First-principles data

## AsAlO3 (#160)
PBE results
heat of formation: -1.96 eV atom⁻¹

## ScBN2 (#160)
PET-OMAD-S (machine-learned potential) results
heat of formation: -0.80 eV atom⁻¹

## Ru6Ge2Si (#174), same cell size and shape as Pd6Ge2Si
PBE results
computed energy band gap: 0.00 eV

## LiZnAs (F-43m), on the lattice of LiZnP
MACE-MPA-0 (machine-learned potential) results
v_L (polycrystal): 5.191 km/s
speed of sound (shear waves, polycrystal): 2.717 km/s
Debye temperature from elastic wave velocities: 360.0 K

## YInF6 (#123), +1.5% biaxial strain parallel to (110)
r2SCAN results
unit-cell edge length a: 4.258 Å
unit cell dimension c: 8.596 Å
mass density: 3.387 g cm⁻³
average distance from each atom to its closest neighbor: 2.110 Å
shortest In–neighbor distance in the first coordination shell: 2.079 Å
maximum distance from In to its first-shell neighbors: 2.129 Å

## LiBr (#194)
PBEsol results
G_Hill: 17.46 GPa
VRH-averaged elastic modulus E: 43.71 GPa
energy relative to the rock-salt phase: 7.84 meV per atom
polycrystalline Poisson's ratio ν (Hill average): 0.252
v_L (polycrystal): 3.797 km/s
measured: LiBr (Fm-3m): Poisson's ratio = 0.256 (298 K, isotropic value quoted from compiled elastic data); LiBr (NaCl structure, Fm-3m): Young's modulus = 37.67 GPa (polycrystal, 298 K, Voigt-Reuss-Hill average of single-crystal constants, from single-crystal elastic constants), longitudinal speed of sound = 3.622 km/s (polycrystal, derived from elastic constants and density, VRH average); LiBr (rock salt, Fm-3m): shear modulus = 15.06 GPa (295 K, Hill average of single-crystal elastic constants, ultrasonic pulse)

## KBiZr2O6 (#12)
MACE-MPA-0 (machine-learned potential) results
remark: without LO-TO splitting
top zone-centre optical mode: 736 cm-1

## PtAu (P-6m2), +1% uniaxial strain along [0001], other dimensions held
PBEsol results
computed energy band gap: 0.00 eV
measured: unstrained Au0.5Pt0.5 (alloy): band gap = 0 eV (metallic, no gap)

## In4Ga3AlN8 (#156), -1% biaxial strain parallel to (11-20)
MACE-MPA-0 (machine-learned potential) results
volume: 13.6 Å^3/atom

## Ti4Mo4C5 (#8)
PET-OMAD-S (machine-learned potential) results
remark: without LO-TO splitting
top zone-centre optical mode: 753 cm-1

## HgMg2SeTe2 (#44)
HSE06@PBE results
computed energy band gap: 1.77 eV

## WNbSiGe (#25)
PET-OMAD-S (machine-learned potential) results
G_Hill: 59.97 GPa
VRH-averaged elastic modulus E: 161.5 GPa
polycrystalline Poisson's ratio ν (Hill average): 0.346
v_L (polycrystal): 5.061 km/s
speed of sound (shear waves, polycrystal): 2.454 km/s
Debye temperature from elastic wave velocities: 327.6 K

## NbWRu2O8 (P2/m), +1.6% biaxial strain in the (100) plane
PET-OMat-S (machine-learned potential) results
remark: doubtful: it relaxed to a cell whose proportions differ from the given one's by over 8%
volume: 11.6 Å^3/atom

## VOBr, sheet, on the lattice of TiOBr
r²SCAN+rVV10 results
largest on-site spin moment: 1.881 μ_B

## ordered MoSe1.5Te0.5 (#156)
MACE-MPA-0+D3(BJ) (machine-learned potential) results
volume: 21.3 Å^3/atom

## Ni3Ga (Pm-3m)
MS2 results
D(E) averaged from about 0.2 eV below to about 0.2 eV above E_F: 0.388 states/eV per atom
mean Fermi velocity ⟨v_F⟩: 3.277 10⁵ m/s
spin polarisation near the Fermi level: -45.90 %
largest on-site spin moment: 0.422 μ_B

## BiAsS4 (#88)
PBEsol results
mass density: 5.099 g cm⁻³
average distance from each atom to its closest neighbor: 2.314 Å
unit-cell edge length a: 6.086 Å
unit cell dimension c: 14.49 Å
mean first-shell distance ⟨R⟩ for the S site: 2.215 Å

## TaSi2C3 (#156), +0.5% biaxial strain parallel to (0001)
r2SCAN results
computed energy band gap: 0.00 eV

## Mg4GeSiO8 (#156)
rigid-ion Morse (force field) results
elastic constant C44: 59.36 GPa

## Al4NPAs2 (#8), -1.5% biaxial strain parallel to (001)
r²SCAN+rVV10 results
computed direct gap E_g,dir: 0.343 eV

## ordered ZnS0.75Te0.25 (#156)
PBEsol results
unit-cell edge length a: 3.913 Å
unit cell dimension c: 12.84 Å
mass density: 4.733 g cm⁻³
average distance from each atom to its closest neighbor: 2.353 Å

## RuCo (#166), same cell size and shape as RuIr
PBEsol results
remark: doubtful
net magnetization: 0.72 μ_B/atom

## AlB3N2P2 (#156)
SevenNet-0 (machine-learned potential) results
volume: 9.9 Å^3/atom

## La4Ni3B6 (#166)
PBE results
net magnetization: 0.00 μ_B/atom